First-principles data

At the LDA level, Ba<sub>8</sub>NBi<sub>4</sub>F (space group C2/m, #12) ([001] axis strained uniaxially by +1%) shows a volume of 36.3 Å³/atom.

At the PBE level, Fe<sub>5</sub>Ni (space group Cmmm, #65) (biaxially strained by +0.75% in the (001) plane) shows a maximum distance from Ni to its first-shell neighbors of 2.501 angstrom and a perpendicular strain ε<sub>⊥</sub> along the (001) normal of -0.589 %.

In the lab, InSe (P63/mmc) shows a band gap of 1.27 eV (300 K, optical absorption). At the vdW-DF-cx level, β-InSe (space group P6<sub>3</sub>/mmc, #194) shows a computed band gap of 0.27 eV.

When unstrained CdGa2S4 (I-4) is measured, c = 10.172 Å. When unstrained CdGa2S4 (defect chalcopyrite, I-4) is measured, the density is 4.03 g/cm³. At the PBEsol level, cadmium thiogallate (CdGa<sub>2</sub>S<sub>4</sub>) ([100] axis strained uniaxially by -3%) shows a c of 10.42 angstrom, a D<sub>calc</sub> of 4.073 g/cc, an avg. NN distance r<sub>NN</sub> of 2.332 angstrom, a shortest center-to-vertex distance in the Cd coordination polyhedron of 2.504 angstrom, a maximum distance from Cd to its first-shell neighbors of 2.512 angstrom and a mean transverse strain ε<sub>trans</sub> of 1.044 %.

According to PBE, a free-standing 2D crystal of ordered GeS<sub>0.25</sub>Se<sub>0.25</sub>Te<sub>0.5</sub> (+1% in-plane biaxial strain) has a hole effective mass (harmonic mean over directions) of 0.198 m_0.

According to PET-OMAD-S (machine-learned potential), CdRuPAs (space group R3m, #160) (remark: without LO-TO splitting) has a highest Γ-point phonon frequency of 438 cm⁻¹.

According to MACE-MPA-0 (machine-learned potential), HfCoPdSi<sub>2</sub> (space group I-4m2, #119) has an elastic stiffness constant C<sub>44</sub> of 74.93 GPa.

According to PBE, TiNi2AuZn2 (space group P4mm) has a computed band gap of 0.00 eV.

According to optB86b-vdW, HfTiC (space group R3m, #160) (biaxially strained by +1.5% in the (10-10) plane) has a mean density of states in a window of roughly ±0.2 eV centred on E<sub>F</sub> of 0.614 states/eV per atom and a Fermi-surface average of v<sub>F</sub> of 3.093 10⁵ m/s.

At the rev-vdW-DF2 level, ordered Sn<sub>0.25</sub>Ge<sub>0.75</sub>S<sub>0.25</sub>Se<sub>0.75</sub> (space group Pm, #6) shows a lattice parameter a of 4.426 angstrom, a lattice parameter b of 3.904 angstrom, a c of 11.05 angstrom, a D<sub>calc</sub> of 5.268 g/cc, an avg. NN distance r<sub>NN</sub> of 2.561 angstrom and a conventional unit-cell parameter β of 90.04 °.

At the r2SCAN level, CsRbPtI6 (space group F-43m) (-2.4% biaxial strain in the (111) plane) shows a volume of 40.5 Å³/atom.

At the PBE+D3(BJ) level, SrPbSbI (space group Pmm2, #25) (cell parameters taken from SrPbAsI) shows a minimum optical phonon frequency ω<sub>min</sub> at the Γ point (imaginary modes negative) of -43.14 cm⁻¹.